Calculated properties

When Al₂CdZnAs₂O₂ [P2₁] is calculated with PBEsol0, the bulk modulus is 87 GPa. When Hf₃Si₂ [P4/mbm] (ε_biax = -1% in the (001) plane) is calculated with revTPSS, the density of states within about 0.2 eV of the Fermi level is 0.691 states/eV per atom. When L10 FeNi (+1.2% shear, axes [001] and [100]) is calculated with r2SCAN, the net magnetic moment is 1.77 μB/atom. In experiments on unstrained FeNi (alloy, Fm-3m), the saturation moment per atom is 1.64 μB (magnetic induction). We ran MACE-MPA-0 (machine-learned potential) on AlCuAuZr [F4̄3m] and found that its volume is 16.9 Å³/atom. When Hg₂ZnAu₆Pt₃ [Cmm2] is calculated with LDA (remark: doubtful: it includes the strain energy of another functional's geometry), the energy of mixing from PtAu2Zn and PtAu2Hg in the P4mm structure is 16.75 meV/atom. We ran HSE06 on Zn₂LuSbSO₅ [P1] and found that its calculated smallest direct gap is 2.755 eV. We ran r2SCAN on Ga₃AlPBi₃ [Pmm2] and found that its density of states within about 0.2 eV of the Fermi level is 0.038 states/eV per atom. When GaAlPt₄Fe₄ [P2/m] is calculated with PBEsol, the bulk modulus is 204 GPa.